1. orthorhombic Ta<sub>3</sub>ScB<sub>4</sub> (space group Pmm2, no. 25): DFT (PBEsol) ΔE<sub>f</sub> -0.75 eV/atom
2. rhombohedral ScTiBr<sub>6</sub> (space group R-3, no. 148), in the TiGaBr<sub>6</sub> lattice: PBEsol+DMFT largest local d moment surviving at long times in the paramagnet 0.996 μB, max. instantaneous d moment 1.444 μB
3. tetragonal Ni<sub>3</sub>CoFe<sub>4</sub> (space group P4/mmm, no. 123): HSE06 hybrid DFT computed electronic band gap 0.00 eV
4. triclinic CoCdMgAs<sub>2</sub>O<sub>8</sub> (space group P1, no. 1), -0.8% isotropic strain within the (001) plane: DFT (PBEsol) atomic volume 12.6 Å³/atom
5. Cu2MgCl4 (space group Fmm2): PET-OMat-S+D3(BJ) (machine-learned potential) atomic volume 21.2 Å³/atom
6. trigonal Y<sub>2</sub>Se<sub>3</sub> (yttrium(III) selenide) (space group P-3m1, no. 164), under +0.75% shear between [1-100] and [0001]: DFT-LDA hole effective mass m<sub>h</sub>* harmonically averaged over directions 0.256 m0, median optical transition energy E<sub>med</sub> 4.210 eV
7. VLuO<sub>3</sub> perovskite, pressurized to 10 GPa: r2SCAN meta-GGA maximum atom-resolved spin moment 1.829 μB [experiment: VLuO3 (Pnma) at ambient pressure: ordered moment 1.2 μB (single crystal, for V, single-crystal neutron diffraction and spherical neutron polarimetry)]
8. Cr3Al2B2 (space group Cmmm): DFT (PBEsol) (remark: not the ground state) ΔE<sub>f</sub> -0.34 eV/atom
9. rhombohedral TaInF<sub>6</sub> (space group R-3, no. 148): DD-r2SCANH computed electronic band gap 6.57 eV
10. tetragonal InNi<sub>2</sub>Ti<sub>2</sub> (space group P4/mbm, no. 127): r2SCAN meta-GGA atomic volume 14.8 Å³/atom
11. Y4IrSe3 (space group Cmmm): r2SCAN meta-GGA atomic volume 24.5 Å³/atom
12. orthorhombic Hg<sub>2</sub>Cu<sub>4</sub>SiGeS<sub>8</sub> (space group Amm2, no. 38): LAK (remark: doubtful: it includes the strain energy of another functional's geometry) ΔE<sub>f</sub> -0.45 eV/atom
13. Si8H19AlCl2N2 (space group P21): rVV10 hole effective mass m<sub>h</sub>* harmonically averaged over directions 2.296 m0
14. cubic TlAt (thallium astatide) (space group Fm-3m, no. 225): PBEsol+SOC effective mass of electrons 0.14 m0
15. rhombohedral ZrLaN<sub>2</sub> (space group R-3m, no. 166), +2.25% isotropic strain within the (0001) plane: rev-vdW-DF2 atomic volume 14.9 Å³/atom
16. monoclinic Ni<sub>3</sub>ZrSi<sub>2</sub> (space group C2/m, no. 12): r2SCAN meta-GGA unit-cell edge length a 14.91 Å, b-axis lattice constant 3.676 Å, lattice parameter c 8.989 Å, volumetric mass density 6.895 g cm⁻³, mean nearest-neighbor separation 2.327 Å, β angle of the conventional unit cell 108.4 deg
17. rhombohedral WLi<sub>2</sub>NaF<sub>6</sub> (space group R-3, no. 148): SevenNet-l3i5 (machine-learned potential) bulk modulus B 40 GPa
18. hexagonal Ru<sub>3</sub>Mo<sub>2</sub>Co (space group P-6m2, no. 187): SevenNet-0 (machine-learned potential) lowest zone-centre optic mode frequency (negative when imaginary) 24.64 cm^-1
19. monoclinic Ni<sub>3</sub>AgSb<sub>2</sub>Bi (space group Cm, no. 8): r2SCAN meta-GGA electronic density of states near the Fermi level (within about 0.2 eV) 0.412 states/eV per atom
20. CoPd5 (space group R32), at 6 GPa: DFT-LDA computed electronic band gap 0.00 eV
21. tetragonal CuNaPS<sub>4</sub> (space group I-4, no. 82): PET-OMat-S (machine-learned potential) single-crystal elastic constant C11 53.21 GPa, single-crystal elastic constant C12 25.70 GPa, single-crystal elastic constant C13 23.38 GPa, single-crystal elastic constant C33 20.66 GPa, single-crystal elastic constant C44 4.13 GPa
22. layered perovskite VSr<sub>2</sub>O<sub>4</sub>: DFT (PBEsol) magnetic moment 0.12 μB per atom
23. rhombohedral CdZrF<sub>6</sub> (cadmium hexafluorozirconate) (space group R-3, no. 148): HSE06 hybrid DFT computed minimum vertical band gap 8.663 eV
24. Nb5MoSi2 (space group P-4m2), on the lattice of V5MoSi2: DFT-LDA computed electronic band gap 0.00 eV
25. monoclinic Na<sub>3</sub>TaF<sub>8</sub> (sodium octafluorotantalate) (space group C2/c, no. 15): HSE06 hybrid DFT computed electronic band gap 7.12 eV
26. monoclinic K<sub>3</sub>BBi<sub>2</sub> (space group C2/c, no. 15): HSE06 hybrid DFT computed minimum vertical band gap 1.645 eV, hole effective mass m<sub>h</sub>* harmonically averaged over directions 0.543 m0
27. rhombohedral TlSiP (space group R3m, no. 160): DFT (PBEsol) ΔE<sub>f</sub> 0.19 eV/atom
28. Pb4SSeTe2 (space group #69): HSE06 hybrid DFT atomic volume 31.2 Å³/atom
29. monoclinic In<sub>2</sub>Ni<sub>2</sub>Na (space group C2/m, no. 12): r2SCAN meta-GGA (remark: without LO-TO splitting) highest-frequency Γ mode without LO–TO splitting 280 cm^-1
30. triclinic Al<sub>3</sub>Sc<sub>2</sub>SiGe (space group P1, no. 1): DFT-LDA electronic density of states near the Fermi level (within about 0.4 eV) 0.311 states/eV per atom
31. monoclinic ordered In<sub>0.6</sub>Al<sub>0.4</sub>P (space group C2/m, no. 12), -2.4% isotropic strain within the (001) plane: PET-OMat-S (machine-learned potential) E(ε) − E(0) 10.87 meV atom⁻¹, mean in-plane stress σ<sub>∥</sub> (positive = tensile) -3.952 GPa
32. trigonal ordered Sn<sub>0.5</sub>Si<sub>0.375</sub>Ge<sub>0.125</sub> (space group P3m1, no. 156), (0001)-plane biaxial strain: +1.5%, cell clamped out of plane: GFN1-xTB (tight binding) E(ε) − E(0) 5.798 meV atom⁻¹, mean in-plane stress σ<sub>∥</sub> (positive = tensile) 2.179 GPa